Calculated properties

## Li3Ag(NO3)4 (R32)
r2SCAN results
energy above hull: 10 meV/atom
cohesive energy: 3.88 eV/atom
density: 2.99 g/cm³

## La2Ag2In (Cmmm)
r2SCAN results
absorption of a small sphere in water (400 to 700 nm): 25 μm²/μm³
absorption of a small sphere in water (700 to 1350 nm): 6.7 μm²/μm³

## KIn2WF8 (C2/m)
r2SCAN+U results
computed band gap: 0.60 eV

## Cs4PaO2(CO3)3 (C2/c)
r2SCAN results
energy above hull: 0.0 meV/atom
cohesive energy: 5.46 eV/atom
density: 4.44 g/cm³
formation energy with spin-orbit coupling: -2.145 eV/atom

## Cu2MgGeTe4 (I-42m)
r2SCAN+rVV10 results
band centre from the valence band top (filled shells, Te 5s): -11.66 eV
electrons per atom (filled shells, Te 5p): 4.6
band centre from the valence band top (filled shells, Te 5p): -3.19 eV

## C12H12FN5O3 (P-1)
r2SCAN+rVV10 results
electrons per atom (filled shells, C 2p): 2.5
band centre from the valence band top (filled shells, C 2p): -5.13 eV
electrons per atom (filled shells, H 1s): 0.6
band centre from the valence band top (filled shells, H 1s): -6.59 eV
electrons per atom (filled shells, O 2p): 4.8
band centre from the valence band top (filled shells, O 2p): -3.14 eV

## Hf4Co2AsP (Pm)
r2SCAN results
magnetic moment: 0.00 μB/atom

## CaSc2Ni2 (P4/mbm)
r2SCAN results
states at the Fermi level per eV per atom of its element (Ca 3d): 0.47
states at the Fermi level per eV per atom of its element (Sc 3d): 0.83
states at the Fermi level per eV per atom of its element (Ni 3d): 0.32

## Sr3Co2O6 (C2)
r2SCAN+U results
magnetic moment: 0.00 μB/atom
lab value: Sr3Co2O6 (R-3c): saturation moment per atom 0.4091 μB (powder, in a saturating field, SQUID magnetometry)

## C5H5ClCuN2O3 (C2/c)
HSE06 results
computed band gap: 3.41 eV

## NaMgCuH4 (P21/m)
r2SCAN results
energy above hull: 12 meV/atom
cohesive energy: 2.49 eV/atom
density: 2.53 g/cm³

## ZrCuAs2 (I4/mmm)
r2SCAN results
interband ε2 (3 eV): 14
interband ε2 (5 eV): 11

## C2H10Ga2Ge4N2O12 (P-1)
r2SCAN+rVV10 results
bulk over shear modulus: 1.91
longitudinal sound speed: 4.69 km/s
transverse sound speed: 2.61 km/s
mean sound speed: 2.90 km/s
Debye temperature: 399 K
minimum lattice thermal conductivity: 1.2 W/(m K)

## Rb3Sr2PuO6 (C2/m)
r2SCAN+U results
electrons per atom (filled shells, Rb 4p): 5.9
band centre from the valence band top (filled shells, Rb 4p): -10.68 eV
electrons per atom (filled shells, Pu 6d): 1.6
band centre from the valence band top (filled shells, Pu 6d): -2.59 eV
electrons per atom (filled shells, Pu 5f): 4.6
band centre from the valence band top (filled shells, Pu 5f): -1.50 eV

## Ag5Al (P2/m)
r2SCAN results
field gradient Vzz (Al): -0.51 ×10²¹ V/m²
field gradient's asymmetry (Al): 0.65
quadrupole coupling size (Al): 1.80 MHz
highest NQR line (Al): 0.506 MHz

## Na3Nd2SbSe6 (C2/m), 121Sb Mössbauer effect
r2SCAN+rVV10 results
isomer shift against InSb (Sb): -8.19 mm/s
quadrupole coupling (Sb): 1.18 mm/s
field gradient Vzz (Sb): -2.68 ×10²¹ V/m²
field gradient's asymmetry (Sb): 0.14